First-principles data

PBEsol run on KLiCrCl6 (F-43m) finished: density of states N(E) averaged over approximately E_F ± 0.2 eV = 0.608 states/eV per atom, DOS spin polarization near E_F = 97.99 %, maximum spin magnetic moment on a single atom = 2.052 Bohr magnetons
r2SCAN+D3(BJ) run on tetragonal Ag1 O2 Sc1 (P4/mmm, No. 123) (remark: doubtful) finished: density of states N(E) averaged over approximately E_F ± 0.2 eV = 0.239 states/eV per atom
rSCAN run on tetragonal ordered Zn0.5Hg0.5Te (P-4m2, No. 115), +1.5% biaxial strain in (001), no Poisson relaxation finished: calculated band gap = 0.44 eV
PBEsol run on rhombohedral ordered Sn0.75Ge0.25Te (R3m, No. 160) finished: a-axis lattice constant = 8.783 angstrom, lattice parameter c = 10.89 angstrom, mass density = 6.429 g/cm^3, mean NN distance = 2.958 angstrom, shortest center-to-vertex distance in the Ge coordination polyhedron = 2.859 angstrom, longest Ge bond length in the first coordination shell = 2.859 angstrom
SevenNet-l3i5 (machine-learned potential) run on trigonal Bi1 Ga1 O4 (P3121, No. 152) finished: volume per atom = 17.1 A^3/atom
r2SCAN run on tetragonal ordered BaSe0.5S0.5 (P4/mmm, No. 123), +3.6% isotropic strain within the (001) plane (remark: without LO-TO splitting) finished: highest optical phonon frequency at Γ = 162 cm-1
WC run on orthorhombic neodymium oxide chloride (NdOCl) (Cmme, No. 67) finished: maximum spin magnetic moment on a single atom = 2.960 Bohr magnetons
PET-OMat-S (machine-learned potential) run on tetragonal Al3 Co1 Ir1 Ni1 (P4mm, No. 99) finished: formation energy per atom = -0.73 eV/atom
PBEsol run on orthorhombic ordered Ga0.5In0.5As0.5Sb0.5 (Pmm2, No. 25) finished: volume per atom = 28.4 A^3/atom
RPBE run on hexagonal cesium trichlorotitanate(III) (CsTiCl3) (P63/mmc, No. 194) (remark: doubtful) finished: maximum spin magnetic moment on a single atom = 0.819 Bohr magnetons
GLLB-SC run on delafossite CuTaN2 (R-3m), -0.8% biaxial strain in the (10-10) plane finished: calculated smallest valence-to-conduction band gap at the same k-point = 2.138 eV
Tersoff (force field) run on rhombohedral ordered Ge0.125Si0.875 (R3, No. 146), +2.4% isotropic strain within the (0001) plane finished: energy difference ΔE with respect to the unstrained lattice = 10.31 meV atom⁻¹, average in-plane normal stress (+ tensile, − compressive) = 3.630 GPa
MACE-MPA-0+D3(BJ) (machine-learned potential) run on SnZn5S6 (P3m1) (remark: without LO-TO splitting) finished: highest optical phonon frequency at Γ = 338 cm-1
r2SCAN+rVV10 run on tetragonal ordered PbZr0.5Ti0.5O3 (P4mm, No. 99) finished: K_0 = 123 GPa; vs lab value: PbZr0.5Ti0.5O3 (alloy): bulk modulus = 76 GPa (ceramic, sample possibly porous)
r2SCAN+rVV10 run on YOCl (Cmme), on the lattice of NdOCl (remark: doubtful) finished: electron band mass = 1.00 m0
vdW-DF-cx run on Pt3Ni3GeSi5 (Pm), +2.4% shear strain between [010] and [001] (remark: doubtful) finished: density of states N(E) averaged over approximately E_F ± 0.4 eV = 0.267 states/eV per atom
PET-MAD-S 1.6 (machine-learned potential) run on LaYPt4Ga4 (P4mm) finished: volume per atom = 19.0 A^3/atom
PBEsol run on hexagonal Mo1 N5 Ti4 (P-6m2, No. 187), cell parameters taken from W4MoN5 finished: calculated band gap = 0.00 eV
r2SCAN run on tetragonal O6 Ru1 Sr2 Ti1 (P4/mmm, No. 123), -1.2% isotropic strain within the (100) plane finished: net spin moment = 0.20 μB/atom
MACE-MPA-0 (machine-learned potential) run on HgSe2 (Pa-3) finished: volume per atom = 26.9 A^3/atom
rev-vdW-DF2 run on V3O4 (Fd-3m) finished: net spin moment = 0.59 μB/atom
LDA run on w-boron nitride finished: calculated smallest valence-to-conduction band gap at the same k-point = 8.125 eV; vs lab value: BN (hexagonal (layered), P63/mmc): smallest direct gap = 6.42 eV (film, 300 K, photocurrent excitation spectroscopy)
rSCAN run on monoclinic Co1 Ni2 Pt1 Si4 (Pm, No. 6), +2.4% isotropic strain within the (001) plane finished: density of states N(E) averaged over approximately E_F ± 0.2 eV = 0.278 states/eV per atom
PBE run on trigonal Cd2 Mn1 O4 Zn1 (P3m1, No. 156), cell parameters taken from MgCd2ZnO4 finished: density of states N(E) averaged over approximately E_F ± 0.2 eV = 0.086 states/eV per atom, DOS spin polarization near E_F = 57.14 %, maximum spin magnetic moment on a single atom = 4.609 Bohr magnetons
LDA run on rhombohedral ordered Ge0.5Sn0.5N (R-3m, No. 166) finished: volume per atom = 12.5 A^3/atom
r2SCAN run on ZrTi (P-3m1) (remark: doubtful: it includes the strain energy of another functional's geometry) finished: formation energy per atom = 0.08 eV/atom
LDA run on monoclinic scandium orthotantalate (ScTaO4) (C2/c, No. 15), at 10 GPa finished: mass density = 8.112 g/cm^3, mean NN distance = 1.936 angstrom, smallest separation between any tantalum atom and another atom = 1.906 angstrom
MACE-MPA-0 (machine-learned potential) run on orthorhombic Co1 Fe1 (Imma, No. 74), -0.8% isotropic strain within the (001) plane finished: energy difference ΔE with respect to the unstrained lattice = 1.895 meV atom⁻¹, average in-plane normal stress (+ tensile, − compressive) = -3.343 GPa
r2SCAN+D3(BJ) run on monoclinic Pt1 Se2 Ta1 Te2 (Pm, No. 6) (remark: doubtful: it includes the strain energy of another functional's geometry) finished: formation energy per atom = -0.43 eV/atom
GFN1-xTB (tight binding) run on monoclinic ordered Sn0.375Si0.125Ge0.5 (Cm, No. 8), +1% biaxial strain in (001), no Poisson relaxation finished: energy difference ΔE with respect to the unstrained lattice = 2.395 meV atom⁻¹, average in-plane normal stress (+ tensile, − compressive) = 1.395 GPa
r2SCAN run on half-Heusler NbCoSb (F-43m, No. 216) finished: volume per atom = 17.4 A^3/atom
PBE run on monoclinic Ge2 N4 Si1 (P21/m, No. 11), -1.5% isotropic strain within the (001) plane finished: volume per atom = 11.7 A^3/atom